{"compound": "SnGe2SiO8", "space_group": "P-1, triclinic", "method": "DFT (PBEsol)", "V/N [Å^3/atom]": 9.7}
{"compound": "TiWO4", "space_group": "Pmma, orthorhombic", "method": "DFT (PBEsol)", "V/N [Å^3/atom]": 11.2}
{"compound": "MgSr3Se4", "space_group": "Pm-3m, cubic", "method": "DFT (PBEsol)", "V/N [Å^3/atom]": 27.9}
{"compound": "ordered Sn0.75Si0.25C", "space_group": "P-43m, cubic", "method": "LAK", "V/N [Å^3/atom]": 14.8}
{"compound": "Mg3ZnSn2Ge2N8", "space_group": "P1", "method": "DFT (PBE)", "V/N [Å^3/atom]": 13.1}
{"compound": "ordered Sn0.5Si0.5O2", "space_group": "C2221, orthorhombic", "method": "DFT (PBEsol)", "V/N [Å^3/atom]": 16.3}
{"compound": "Ga2Al2CdMgO8", "space_group": "Imm2, orthorhombic", "method": "MACE-MPA-0+D3(BJ) (machine-learned potential)", "V/N [Å^3/atom]": 10.6}
{"compound": "CoZnTe2", "space_group": "R3m", "method": "DFT (PBEsol)", "V/N [Å^3/atom]": 25.0}
{"compound": "CuAl", "space_group": "R-3m, rhombohedral", "method": "EAM (force field)", "remark": "doubtful: it relaxed to a cell whose proportions differ from the given one's by over 8%", "V/N [Å^3/atom]": 14.4, "measured": "CuAl (C2/m): volume 14.03 Å³/atom (diffraction)"}
{"compound": "AgCuCl2", "space_group": "P-4m2, tetragonal", "method": "GFN1-xTB (tight binding)", "V/N [Å^3/atom]": 23.8}
{"compound": "InP3O9", "space_group": "Cc", "method": "DFT (LDA)", "V/N [Å^3/atom]": 12.8, "measured": "volume 13.12 Å³/atom (diffraction)"}
{"compound": "c-Si", "method": "GFN1-xTB (tight binding)", "V/N [Å^3/atom]": 22.0, "measured": "volume 20.02 Å³/atom (300 K, diffraction)"}